Calculated properties

With r2SCAN, we obtain for PbCa4Te5 (I4/mmm) (at 2 GPa) a cell volume per atom of 31.6 Å3/atom. With PBEsol, we obtain for ZrCuP2 (P4/nmm) a cell volume per atom of 14.6 Å3/atom. With MACE-MPA-0 (machine-learned potential), we obtain for MoAlNb2 (P4/mmm) an E_f of -0.18 eV/atom. Calculations on Zr2Ti2Ru (R-3m) with LDA yield a near-Fermi-level density of states (DOS, window half-width ≈ 0.2 eV) of 0.831 states/eV per atom. As measured, BaSi2 (P6/mmm) has a volume of 26.87 Å³/atom (diffraction). With revTPSS, we obtain for barium disilicide (BaSi2) (P6/mmm) a cell volume per atom of 24.4 Å3/atom. With vdW-DF2, we obtain for AlMn2Mo (Fm-3m) a near-Fermi-level density of states (DOS, window half-width ≈ 0.2 eV) of 0.860 states/eV per atom, an average band velocity magnitude at EF of 2.185 10⁵ m/s, a degree of spin polarisation around EF of -77.84 % and a maximum site-projected spin moment of 0.641 μ_B. Calculations on iron chromium sulfide (FeCr2S4) (C2/m) with LDA yield a near-Fermi-level density of states (DOS, window half-width ≈ 0.2 eV) of 0.628 states/eV per atom. With GW (G0W0 from r2SCAN), we obtain for NaLaHfO4 (P4/nmm) (on the lattice of NaLaTiO4) a calculated bandgap energy of 5.26 eV.